1. Ba₂Mg₆PbSi₂ (#8): DFT (PBEsol) enthalpy of formation -0.3 eV atom⁻¹
2. CdHg₂S₂Se (#160), biaxially strained by -0.75% in the (0001) plane: r2SCAN+D4 V/N 27 Å^3/atom
3. Co₇Ni (#139), fixed Co₇Ir cell: DFT (r2SCAN) total magnetic moment per atom 1.8 μB/atom
4. NbMo₂O₈ (#164), fixed CrMo₂O₈ cell: PBEsol+DMFT maximum long-time d-shell magnetic moment in the paramagnetic phase 0.164 μ_B, largest unscreened (instantaneous) d-shell local moment 1.397 μ_B, quasiparticle mass enhancement 1.056
5. Li2O (Pnma), +1.5% uniaxial strain along [001]: hybrid DFT (HSE06) calculated band gap 7.4 eV [experiment: unstrained Li2O (Fm-3m): band gap = 8.0 eV (single crystal)]
6. Ti₄PbC₂Se (#187): DFT (PBEsol) density of electronic states g(E) within roughly 0.2 eV on either side of the Fermi level 0.455 states/eV per atom
7. parkerite-type Pd₃Bi₂Se₂, [001] axis strained uniaxially by +0.75%: DFT (r2SCAN) lattice parameter a 11.93 Å, unit-cell parameter b 8.510 Å, lattice parameter c 8.547 Å, density 9.482 g/cm3, average nearest-neighbor distance 2.575 Å, minimum first-shell coordination distance d_min of Bi 2.793 Å [experiment: Pd3Bi2Se2 (C2/m): a = 11.748, b = 8.433, c = 8.422 Å (293 K, X-ray powder diffraction, on the paper's own axes)]
8. C₁₀H₆I₆N₂O₂ (#2): DD-PBE0 calculated Eg (direct) 2.950 eV
9. Bi₂InO₄F (#12), biaxially strained by +0.8% in the (001) plane: DFT (r2SCAN) strong-absorption onset (α = 10 μm⁻¹) 3.770 eV, optical reflectance for 589 nm light 17.64 %, n at 589 nm 2.449, imaginary part of the refractive index at 589 nm 0.000, n at 193 nm 2.434, imaginary part of the refractive index at 193 nm 1.442
10. RhCo₅ (#12): DFT (r2SCAN) (remark: doubtful: it includes the strain energy of another functional's geometry) enthalpy of formation 0.0 eV atom⁻¹
11. C₄H₁₀F₄GeS₂ (#14): r2SCAN+rVV10+SOC V/N 10 Å^3/atom [experiment: volume = 10.28 Å³/atom (120 K, diffraction)]
12. KRuO3 (R-3), +4.5% biaxial strain in the (0001) plane: DFT (r2SCAN) V/N 15 Å^3/atom
13. AgBi3O6 (P2/m): MACE-MPA-0 (machine-learned potential) bulk elastic modulus 80 GPa
14. silver antimony sulfide (AgSbS₂) (#62), biaxially strained by +0.5% in the (010) plane: hybrid DFT (HSE06) d_max from Ag to its first coordination shell 2.612 Å, strain perpendicular to the (010) plane -0.297 %
15. MnPdSeS₃ (#8), [010] axis strained uniaxially by +1.6%: hybrid DFT (HSE06) total magnetic moment per atom 0.5 μB/atom
16. Cd₅Hg₂S₇ (#160): DFT (r2SCAN) electron effective mass 0.10 m_e